crystal; symmetry; case; measured; theory; remark; result
Si₂GeO₆; C222; -; -; PBEsol; doubtful: it includes the strain energy of another functional's geometry; energy relative to the composition-weighted average of SiO₂ and GeO₂ in their P6222 forms 4.037 meV/atom
FeB-type hafnium monosilicide(100) surface; Pnma; 17.1 Å thick film; -; rVV10; doubtful: it includes the strain energy of another functional's geometry; surface energy γ 2.63 J/m^2
δ-Al₃Ni₂(0001) surface; P-3m1; 19.6 Å thick film; -; PW91; -; calculated band gap 0.00 eV
MgCd; P3m1; Li atom occupying a Mg lattice site (site 2 of 3), 16.7% Li doping; -; LDA; -; electronic DOS in a window of about ±0.4 eV centered on the Fermi energy 0.344 states/eV per atom
CoSi; -; (001) film, about 9 Å thick; -; PBEsol; -; "lattice parameter a 4.385 Å; unit cell dimension b 4.385 Å; mean NN distance 2.287 Å; out-of-plane distance between the outermost atoms 7.285 Å"
FeB-type lanthanum monosilicide(010) surface; -; 6.0 Å thick film; bulk LaSi (Pnma): band gap 0 eV (metallic, no gap); r²SCAN; -; calculated band gap 0.00 eV
In2Al3Sb5; Cm; -; -; PBE0@PBE; -; "calculated widest gap in the density of states around E_F 1.476 eV; calculated E_gap (HOMO-LUMO) 1.476 eV"
Ru₃Rh; Imm2; -; -; PET-OMat-S (machine-learned potential); -; bulk modulus K 285 GPa
rock-salt InN; Fm-3m; (001) surface, 7.0 Å film; -; revPBE; doubtful: it includes the strain energy of another functional's geometry; surface energy γ 0.54 J/m^2
Y₂Sc₃N₅(010) surface; Immm; 9.3 Å thick film; -; r²SCAN; -; electron affinity (EA) 2.87 eV
NbHf₂VO₈; C222; -; -; PBE+U; doubtful: it includes the strain energy of another functional's geometry; energy relative to the composition-weighted average of NbHf₃O₈ and NbV₃O₈ in their C222 forms -116.8 meV/atom
2H-gallium monophosphide; -; Cd atom occupying a Ga lattice site, 25% Cd doping; GaP (wurtzite, P63mc): band gap 2.13 eV (nanostructure, 4 K); PBE; -; "calculated widest gap in the density of states around E_F 0.703 eV; calculated E_gap (HOMO-LUMO) 0.000 eV"
Pb2SSe; R-3m; -; -; PBE; -; E_f -0.56 eV per atom
ZrTiPd2Sn2; P-4m2; Cu substituting for Pd, 12.5% Cu; -; PBEsol; -; "lattice parameter a 4.389 Å; lattice parameter c 6.211 Å; mean dopant-site bond length (CN = 8) 2.662 Å; relative change in volume per atom -0.777 %"
MgZrRuGa; F-43m; -; -; PBE; -; "electronic DOS in a window of about ±0.2 eV centered on the Fermi energy 0.618 states/eV per atom; average band velocity magnitude at E_F 4.369 10⁵ m/s"
CdBrCl; Pmm2; -; -; RPBE+D3; doubtful: it includes the strain energy of another functional's geometry; energy relative to the composition-weighted average of CdCl₂ and CdBr₂ in their P-4m2 forms 2.254 meV/atom
MgCdZn₂S₄; P3m1; neutral Cd vacancy, +1.5% biaxial (0001) strain, 32-atom supercell, elemental reference states; -; PBEsol; -; E_form 3.87 eV
LiBiO3; R-3; -; -; r2SCAN+rVV10; -; E_f -1.35 eV per atom
α-quartz germanium(IV) oxide(0001) surface; P3₂21; 9.5 Å thick film; -; HSE06; -; electron affinity (EA) 4.36 eV
HfZrTiN₃; P3m1; neutral Hf vacancy, cell size N_atoms = 24; -; PBEsol; -; electronic DOS in a window of about ±0.4 eV centered on the Fermi energy 0.319 states/eV per atom
TaNbN; P4/nmm; -; -; PBE; -; electronic DOS in a window of about ±0.4 eV centered on the Fermi energy 0.599 states/eV per atom
L12 PtNi3; Pm-3m; (111) surface, 4.2 Å film; -; PBEsol; -; calculated band gap 0.00 eV
AuCrS₂; R-3m; -; -; HSE06; -; net spin moment 0.75 μB per atom
In₂AlP₃(010) surface; Cc; 10.5 Å thick film; -; PBEsol; -; electron affinity (EA) 3.87 eV
C54-titanium disilicide(010) surface; -; 6.1 Å thick film; -; PET-OMat-S (machine-learned potential); -; surface energy γ 1.83 J/m^2
TiSnS₄(110) surface; Imma; 10.0 Å thick film; -; HSE06; -; E_vac − E_VBM 6.76 eV
NaYAgIn; -; (110) surface slab, approximately 8 Å thick, with Cd on the outermost In sites; -; PBE; -; E_vac − E_F 3.19 eV
TiNbCN; P3m1; B atom occupying a C lattice site, 25% B doping; -; PBEsol; -; "lattice parameter a 2.981 Å; lattice parameter c 5.544 Å; mean dopant-site bond length (CN = 6) 2.233 Å; relative change in volume per atom 1.615 %"
Sn₄SeS₇; P3m1; free-standing 2D crystal, 1L; -; PBE+D3(BJ); -; cleaving energy 0.33 J/m^2
NiAs₂ (nickel diarsenide); -; (111) surface slab, approximately 10 Å thick, with P on the outermost As sites; -; PBE; -; E_vac − E_F 5.01 eV
Cs2RbSn3Br9; P-3m1; -; -; SevenNet-0 (machine-learned potential); -; E_f -1.33 eV per atom
Al₂B₂PN₃; Fmm2; -; -; PBEsol; -; E_f -0.62 eV per atom